{"formula": "rhombohedral Hf2Ti3W2N7", "sg": "#160", "xc": "PET-OMat-S (machine-learned potential)", "lowest zone-center optical phonon frequency (negative if imaginary) [cm^-1]": 59.94}
{"formula": "DyZnSi", "sg": "P-6m2", "xc": "PBEsol+SOC", "DOS within ~0.2 eV of EF [states/eV per atom]": 2.402, "largest local spin magnetic moment μ_spin [μ_B]": 4.593, "maximum absolute m_orb over all atomic sites [μ_B]": 2.658}
{"formula": "B20 PtAl", "sg": "P213", "xc": "WC", "DOS within ~0.2 eV of EF [states/eV per atom]": 0.216}
{"formula": "C6FI2N3O6", "sg": "C2", "xc": "HSE06+D3", "remark": "doubtful: two programs disagree under rVV10", "minimum first-shell coordination distance d_min of C [Å]": 1.315}
{"formula": "orthorhombic CoTaSi", "sg": "#62", "xc": "r2SCAN meta-GGA", "Debye characteristic temperature from elastic data [K]": 509.4}
{"formula": "BaBi2PdO5", "sg": "P4/mbm", "xc": "SevenNet-0 (machine-learned potential)", "lowest zone-center optical phonon frequency (negative if imaginary) [cm^-1]": -105.5}
{"formula": "rhombohedral Mo3Ti4", "sg": "#166", "xc": "DFT (PBEsol)", "bulk modulus K [GPa]": 176}
{"formula": "monoclinic C4H9PO4Se", "sg": "#7", "case": "at 2 GPa", "xc": "HSE06+D3", "V/N [Å³/atom]": 10}
{"formula": "VRuCoAg", "sg": "Pmmm", "xc": "DFT (PBEsol)", "remark": "doubtful", "lowest zone-center optical phonon frequency (negative if imaginary) [cm^-1]": -87.38}
{"formula": "rhombohedral Cr6V7", "sg": "#166", "xc": "r2SCAN meta-GGA", "heat of formation [eV atom⁻¹]": 0.2}
{"formula": "trigonal Sn2Pb3MgTe6", "sg": "#156", "xc": "DFT (PBEsol)", "reciprocal of the direction-averaged inverse hole effective mass [m₀]": 0.089, "isotropic shear modulus μ (Hill approximation) [GPa]": 26.02, "modulus of elasticity (Hill average) [GPa]": 65.80, "second-order elastic constant C11 [GPa]": 78.56, "second-order elastic constant C12 [GPa]": 25.08}
{"formula": "rhombohedral Sr3B2O6", "sg": "#167", "xc": "r2SCAN meta-GGA", "heat of formation [eV atom⁻¹]": -3.1}
{"formula": "orthorhombic SnInIrCa", "sg": "#36", "case": "at 2 GPa", "xc": "DFT-LDA", "V/N [Å³/atom]": 21}
{"formula": "Nb4CoPt3Al4", "sg": "Pm", "xc": "MACE-MPA-0 (machine-learned potential)", "heat of formation [eV atom⁻¹]": -0.6}
{"formula": "In4BPAs4", "sg": "Imm2", "xc": "PET-MAD-S 1.6 (machine-learned potential)", "remark": "without LO-TO splitting", "ω_max(Γ) [cm^-1]": 527}
{"formula": "NiNbGe2", "sg": "P4/nmm", "case": "no spin", "xc": "DFT-LDA", "V/N [Å³/atom]": 14}
{"formula": "NaRuFeP2", "sg": "C2", "xc": "PET-OMat-S (machine-learned potential)", "transverse sound velocity vt of the polycrystalline aggregate [km/s]": 3.511, "Debye characteristic temperature from elastic data [K]": 471.7}
{"formula": "tetragonal BaLiOH", "sg": "#129", "xc": "HLE16", "remark": "doubtful", "reciprocal of the direction-averaged inverse hole effective mass [m₀]": 1.060}
{"formula": "MgSc2N", "sg": "P63/mmc", "xc": "DFT (PBEsol)", "V/N [Å³/atom]": 17}
{"formula": "GdCoGe3", "sg": "Pmn21", "xc": "DFT (PBEsol)", "bulk modulus K [GPa]": 103}
{"formula": "FeCo9Zn2", "sg": "P4/mmm", "xc": "PET-OMat-S (machine-learned potential)", "second-order elastic constant C44 [GPa]": 100.2, "Poisson's ratio (Voigt–Reuss–Hill average)": 0.320, "longitudinal wave velocity of the polycrystalline aggregate [km/s]": 5.329, "transverse sound velocity vt of the polycrystalline aggregate [km/s]": 2.743, "Debye characteristic temperature from elastic data [K]": 407.0}
{"formula": "KAlF4", "sg": "P4/mbm", "xc": "DFT (PBEsol)", "V/N [Å³/atom]": 13, "experiment": "volume 13.05 Å³/atom (diffraction)"}
{"formula": "trigonal SbGa3N2P2", "sg": "#156", "xc": "HSE06 hybrid DFT", "DOS within ~0.2 eV of EF [states/eV per atom]": 0.162}
{"formula": "tetragonal SnPbO3", "sg": "#140", "case": "-1.5% biaxial strain in the (001) plane", "xc": "rMS-RPBEl", "V/N [Å³/atom]": 14, "experiment": "unstrained SnPbO3 (Fd-3m): volume 15.39 Å³/atom (diffraction)"}